Simulation summary

| Compound | Symmetry | System | Theory | Remark | Mean atomic volume [Å³ per atom] | measured |
|---|---|---|---|---|---|---|
| Mg₃HgS₄ | R3m | - | r2SCAN+SOC | - | 23.4 | - |
| Ba₃As₂P₄N₈O₆ | P-1 | -2.4% strain applied along the [001] axis | r2SCANh | - | 13.5 | - |
| Cd2ZnS3 | P63mc | - | Stillinger-Weber (force field) | - | 23.0 | - |
| InCa₂O₃Cl | P4/nmm | - | MACE-MPA-0+D3(BJ) (machine-learned potential) | - | 16.1 | - |
| CuPd₂Sc | P4/mmm | - | LDA | - | 14.1 | - |
| MoNb | Cmmm | - | SCAN+rVV10 | - | 16.5 | - |
| Lu₃YSb₂S₂ | Cm | - | r2SCAN | - | 23.9 | - |
| Ru₂WNbTa₂ | Cmmm | external pressure of 15 GPa | r2SCAN+SOC | - | 15.3 | - |
| Al₆Pd₄RuCo | I4/mmm | - | HSE06 | doubtful: the cells may be in different spin or electronic states, so their differences needn't come from the stated change | 13.5 | - |
| HgTe | F-43m | -1% uniaxial strain along [110] | B3PW91 | - | 35.7 | unstrained HgTe (F-43m): volume = 33.50 Å³/atom (diffraction) |
| ZnSiN₂ | R3m | external pressure of 9 GPa | LDA | - | 9.8 | - |
| Ti4HfRu | P4/mmm | - | r2SCAN+rVV10 | - | 17.0 | - |